DFT results

At the DFT (PBEsol) level, CuGa2PSe2 (space group I-4m2) shows an optical transition energy (median) of 3.841 eV.
At the PET-OMat-S (machine-learned potential) level, CaNiSi3 (space group Cmmm) shows a volume per atom of 17 Å^3/atom.
At the DFT (PBEsol) level, CoNiAl (space group P3m1, No. 156) shows a speed of sound (shear waves, polycrystal) of 3.335 km s⁻¹ and a Debye characteristic temperature from elastic data of 487.5 K.
At the DFT-LDA level, TiAu3 (space group Pmmn, No. 59) shows a R(589 nm) of 45.73 %, a 589 nm refractive index of 3.373, a k (589 nm) of 2.396, a 193 nm refractive index of 1.150 and a k (193 nm) of 1.914.
According to r2SCAN meta-GGA, Ni5Ag3In4 (space group P3m1, No. 156) (+3% [11-20] uniaxial strain) has an average transverse strain of -1.225 %.
At the DFT (PBEsol) level, Sc4MnRu (space group Pmmn, No. 59) shows a computed electronic band gap of 0.0 eV.
At the HSE12 level, RuCo5 (space group P-62m, No. 189) (remark: doubtful: the cell isn't fully relaxed) shows a magnetic moment per atom of 2.1 μ_B/atom.
According to DFT (PBEsol), Co3Sn4 (space group C2/m, No. 12) (non-spin-polarized) has a unit-cell edge length a of 12.14 angstrom, a unit-cell edge length b of 3.992 angstrom, a unit-cell parameter c of 5.154 angstrom, a density of 9.002 g/cm^3 and a nearest-neighbor distance averaged over all atoms of 2.544 angstrom.
At the HSE06+D3 level, NO2 (space group P-1, No. 2) (at p = 1.5 GPa) shows a volume per atom of 12 Å^3/atom. In experiments on NO2 (P21/c) at ambient pressure, the volume is 13.54 Å³/atom (228 K, diffraction).
At the DFT (PBEsol) level, ScRhSnAl4 (space group P4/mmm) (+1% biaxial strain in the (100) plane) shows an electronic density of states near the Fermi level (within about 0.2 eV) of 0.353 states/eV per atom, an elastic strain energy of 2.464 meV atom⁻¹ and a mean in-plane stress (negative in compression) of 2.146 GPa.
At the DFT (PBEsol) level, NbSn2 (space group Fddd) shows a volume per atom of 22 Å^3/atom. Experiment gives it a volume of 22.19 Å³/atom (diffraction).
According to rev-vdW-DF2, TePCl (space group P3m1, No. 156) (keeping the TeAsCl lattice) has an elastic constant C33 of 17.56 GPa, an elastic constant C44 of 11.15 GPa and a Poisson's ratio (Voigt–Reuss–Hill average) of 0.179.
According to HSE06 hybrid DFT, LaAlSe3 (space group Pm-3m, No. 221) has a computed electronic band gap of 0.0 eV.
At the SOGGA level, Co3Ir4 (space group I4/mmm, No. 139) shows a magnetic moment per atom of 0.6 μ_B/atom.
According to HSE06 hybrid DFT, Cu2GeSe3 (space group Cmc21, No. 36) has a unit-cell edge length a of 11.80 angstrom, a unit-cell edge length b of 6.843 angstrom, a unit-cell parameter c of 6.505 angstrom, a density of 5.520 g/cm^3, a nearest-neighbor distance averaged over all atoms of 2.380 angstrom and a minimum distance from Cu to its nearest neighbors of 2.420 angstrom. In experiments on Cu2GeSe3 (diamond type), the density is 5.65 g/cm³ (calculated from lattice constant).
At the MS1 level, C18H4F4N4O4 (space group P-1, No. 2) (remark: doubtful) shows an electron effective mass of 4.41 m_e.